ZrPtSi (Pnma) by PBEsol, at 300 K with vibrations -> volume at 300 K with vibrations by PBEsol 16.19 Å³ per atom [measured: volume = 16.17 Å³/atom (295 K, diffraction)]
Li₄BeAl₃ (P-4m2) by r²SCAN -> formation energy -0.1 eV/atom